Simulation summary

Task: estimate the DFT (r2SCAN) result for orthorhombic ordered IrSn0.5Ge0.5 (space group Pmmn).
Answer: atomic volume 17.6 Å³ per atom

Task: estimate the DFT (r2SCAN) result for trigonal silicon carbide (space group P-3m1).
Answer: atomic volume 10.6 Å³ per atom
In the lab, SiC (R3m) shows a volume of 10.36 Å³/atom (diffraction).

Task: estimate the DFT (PBEsol) result for Nb5Ga2Si (space group I4/mcm).
Answer: atomic volume 16.3 Å³ per atom

Task: estimate the DFT (r2SCAN) result for rhombohedral Sc3TaC2N2 (space group R-3m).
Answer: atomic volume 11.5 Å³ per atom

Task: estimate the r2SCAN+rVV10 result for orthorhombic NbReTe4 (space group Pmma).
Answer: atomic volume 26.2 Å³ per atom

Q: What does DFT (r2SCAN) give for orthorhombic Al2Si2O7 (space group Fdd2)?
A: The atomic volume is 10.3 Å³ per atom.

Q: What does DFT (r2SCAN) give for CoS (space group P63mc)?
A: The atomic volume is 17.9 Å³ per atom.
Experiment gives CoS (P63/mmc) a volume of 12.66 Å³/atom (diffraction).

Q: What does hybrid DFT (HSE06) give for tetragonal Zn2BeSe2Br2 (space group P-4m2)?
A: The atomic volume is 24.1 Å³ per atom.

Q: What does DFT (r2SCAN) give for cubic ScPt2Sn (space group Fm-3m)?
A: The atomic volume is 17.7 Å³ per atom.
As measured, it has a volume of 17.28 Å³/atom (diffraction).

Q: What does DFT (r2SCAN) give for trigonal Fe3Co2Al (space group P-3m1)?
A: The atomic volume is 11.6 Å³ per atom.

Q: What does r2SCAN+rVV10 give for PbLuMn2Te8 (space group P4mm)?
A: The atomic volume is 31.2 Å³ per atom.

Q: What does DFT (r2SCAN) give for rhombohedral MnGe5Te6Se (space group R3m)?
A: The atomic volume is 27.3 Å³ per atom.

Task: estimate the DFT (r2SCAN) result for Cu6Sn5 (space group C2/c).
Answer: atomic volume 17.7 Å³ per atom
Measurements on it find a volume of 17.78 Å³/atom (diffraction).

Q: What does DFT (r2SCAN) give for Zn4B6O13 (space group I-43m)?
A: The atomic volume is 9.0 Å³ per atom.
Experimentally, Zn4B6O13 (I-43m) has a volume of 9.10 Å³/atom (diffraction).

Q: What does r2SCAN+rVV10 give for tetragonal Ca3PbSe4 (space group I4/mmm)?
A: The atomic volume is 26.7 Å³ per atom.

Task: estimate the DFT (PBEsol) result for rhombohedral Mg13Se7S6 (space group R-3).
Answer: atomic volume 18.9 Å³ per atom

Task: estimate the r2SCAN+rVV10 result for BaSi2-type barium digermanide.
Answer: atomic volume 29.9 Å³ per atom
Experiment gives BaGe2 (I41/amd) a volume of 27.76 Å³/atom (diffraction).

Q: What does DFT (r2SCAN) give for monoclinic SrYMgFeO6 (space group Pc)?
A: The atomic volume is 11.1 Å³ per atom.

Q: What does r2SCAN+U give for orthorhombic Li2CrO3 (space group Fddd)?
A: The atomic volume is 8.3 Å³ per atom.

Q: What does DFT (r2SCAN) give for orthorhombic Cu2In5O4Cl4 (space group Pmmn)?
A: The atomic volume is 19.9 Å³ per atom.

Task: estimate the DFT (r2SCAN) result for Sc2MgIr2Sb2 (space group P-4m2).
Answer: atomic volume 19.0 Å³ per atom

Task: estimate the DFT (r2SCAN) result for beta-germanium nitride (space group P63/m).
Answer: atomic volume 12.3 Å³ per atom

Task: estimate the DFT (r2SCAN) result for ReOsAl (space group I4mm).
Answer: atomic volume 14.0 Å³ per atom

Task: estimate the DFT (r2SCAN) result for monoclinic SrGa2P2 (space group P2/m).
Answer: atomic volume 22.4 Å³ per atom

Task: estimate the hybrid DFT (HSE06) result for rhombohedral Mg4ZnSeS4 (space group R3m).
Answer: atomic volume 22.8 Å³ per atom

Task: estimate the DFT (r2SCAN) result for trigonal Li2ZnSeS (space group P3m1).
Answer: atomic volume 17.8 Å³ per atom

Task: estimate the hybrid DFT (HSE06) result for hexagonal LiTaO2 (space group P63/mmc).
Answer: atomic volume 9.4 Å³ per atom

Q: What does DFT (r2SCAN) give for orthorhombic YGaAs2 (space group Pna21)?
A: The atomic volume is 23.7 Å³ per atom.

Q: What does r2SCAN+rVV10 give for KY4Bi2Te3 (space group R-3m)?
A: The atomic volume is 32.2 Å³ per atom.

Task: estimate the hybrid DFT (HSE06) result for tetragonal TiWO5 (space group P4/nmm).
Answer: atomic volume 13.9 Å³ per atom

Q: What does DFT (r2SCAN) give for tetragonal Sc2TcAu (space group P4/mmm)?
A: The atomic volume is 17.9 Å³ per atom.

Task: estimate the r2SCAN+U result for monoclinic Na2ZnTiO4 (space group C2) (spin-unpolarized).
Answer: atomic volume 10.6 Å³ per atom